trigonal TaTi3Se8 (P-3m1) by DFT-PBE => density of states within about 0.4 eV of the Fermi energy 0.375 states/eV per atom
trigonal InGa3Se2S2 (P3m1), -1.5% uniaxial strain along [1-100] by DFT (LDA) => strain energy 1.450 meV atom⁻¹, uniaxial stress (tension positive) -1.347 GPa
tetragonal Ta2Ir (I4/mcm) by DFT-PBE => average volume per atom 17.6 A^3/atom
rhombohedral ZrRuN2 (R-3m), +1.2% shear strain between [0001] and [1-100] by DFT-PBEsol (remark: without LO-TO splitting) => maximum zone-center phonon frequency (no LO-TO splitting) 612 cm⁻¹
tetragonal SrMoO2S (P4/mmm) by MACE-MPA-0 (machine-learned potential) => average volume per atom 17.2 A^3/atom
rhombohedral TaVCSi (R3m), +0.75% biaxial strain in the (0001) plane by MACE-MPA-0 (machine-learned potential) => strain energy 1.147 meV atom⁻¹, average in-plane normal stress (+ tensile, − compressive) 1.850 GPa
Pb6SiO8 (P63mc) by DFT-PBE => computed direct gap E_g,dir 2.345 eV
SrBi2Mn2O8 (R-3) by PBE+U => magnetization M 0.00 μB per atom
YHf2TaO8 (I-4) by DFT-PBEsol => electron effective mass 1.87 m0
hexagonal Ge2Bi2Te5 (P-3m1), -1.5% biaxial strain in the (0001) plane by r²SCAN+rVV10 => average volume per atom 30.7 A^3/atom
monoclinic CdMg3O4 (Pm) by DFT-PBE => average volume per atom 13.5 A^3/atom
TiMo2ReTe8 (P-6m2), at 1 GPa by rev-vdW-DF2 => average volume per atom 25.4 A^3/atom
InGaO3 (Cm), +2% uniaxial strain along [010] by DFT-PBE => electron effective mass 0.18 m0
cubic PbHfO3 (Pm-3m) by PBE+U => computed direct gap E_g,dir 2.481 eV [measured: PbHfO3 (perovskite, Pbam): band gap = 3.4 eV (optical measurement)]
Ge4WZrO8 (P2/m) by LAK (remark: doubtful: it includes the strain energy of another functional's geometry) => formation energy per atom -1.81 eV per atom
perovskite KZnF3 (Pm-3m), -1.5% uniaxial strain along [001] by PET-OMat-S (machine-learned potential) => strain energy 0.988 meV atom⁻¹, uniaxial stress (tension positive) -1.499 GPa